[BLYP] Bi12SiO20 (I23): calculated band gap = 2.5 eV; vs experimental value: band gap 3.25 eV (single crystal, spectroscopic ellipsometry)
[BEEF-vdW, with its ensemble's spread] Au2 Zr1 (I4/mmm, #139): formation energy = -0.5 eV per atom
[rev-vdW-DF2] wurtzite InN: formation energy = 0.0 eV per atom; vs experimental value: formation enthalpy -0.104 eV/atom (298 K)
[DFT (PBE)] L12 NbRh3: volume = 15 Å³ per atom; vs experimental value: volume 14.43 Å³/atom (diffraction)
[DFT (PBEsol)] La1 Rh1 (Cmcm, #63): lattice constant a = 3.926 Å, lattice constant b = 11.207 Å, lattice constant c = 4.111 Å
[HSEsol] rock-salt YbSe: lattice constant a = 5.880 Å; vs experimental value: a = 5.933 Å (B1)
[HSE06+D3] Ge1 Mg2 Se4 (Pnma, #62): calculated band gap = 2.4 eV; vs experimental value: band gap 2.02 eV (orthorhombic, single crystal)
[HSEsol] Na2 O7 W2 (Cmce, #64): calculated least direct gap = 5.57 eV
[HSE06, corrected for spin-orbit coupling] S3 Ta1 Tl1 (Pnma, #62): calculated band gap = 1.2 eV; vs experimental value: optical gap 0.78 eV (at an unstated temperature)
[B3LYP] Ge3 Nb5 (I4/mcm, #140): volume = 17 Å³ per atom
[r²SCAN+D3] Ca3Al2Si3O12 garnet: calculated band gap = 5.9 eV
[DFT (r2SCAN)] chalcopyrite CdSnAs2: cohesive energy = 2.72 eV per atom
[vdW-DF3-opt2] monoclinic NdPO4: elastic constant C33 = 206 GPa, elastic constant C44 = 56.4 GPa, elastic constant C66 = 52.5 GPa
[DFT (PBEsol)] cristobalite-type BPO4: formation energy = -2.4 eV per atom
[vdW-DF2] Ge3 Lu5 (P63/mcm, #193): formation energy = -0.6 eV per atom; vs experimental value: formation enthalpy -744.8 kJ/mol (298.15 K)
[r²SCAN+D4] monoclinic MoO2 (P21/c, #14): magnetic moment = 0.0 μB per atom
[BEEF-vdW] FeB-type YNi (Pnma, #62): formation energy = -0.5 eV per atom
[DFT (r2SCAN)] O6 Sb2 Zn1 (P42/mnm, #136): calculated least direct gap = 1.67 eV; vs experimental value: band gap 3.38 eV (tri-rutile, single crystal, optical absorption)
[QSGW with the vertex] Li1 P1 Zn1 (F-43m, #216), single point on the r2SCAN geometry: calculated least direct gap = 2.71 eV
[SCAN, Reuss's bound, as under hydrostatic pressure] matlockite-type PbBrF: bulk modulus = 35 GPa
[HISS] As2 K3 S8 Sm1 (C2/c, #15), cell and ions relaxed in r2SCAN+rVV10 (remark: 4f levels left out): calculated least direct gap = 3.38 eV; vs experimental value: band gap 2.2 eV (UV/vis/NIR spectroscopy)
[r²SCAN0] zinc-blende ZnSe (F-43m): formation energy = -1.0 eV per atom; vs experimental value: formation enthalpy -163 kJ/mol (298 K)
[r²SCAN+rVV10] B2 TiNi: bulk modulus = 179 GPa; vs experimental value: bulk modulus 140 GPa (B2)
[HSEsol] RbCoF3 (Pm-3m) (remark: in its own antiferromagnetic order): magnetic moment = 0.0 μB per atom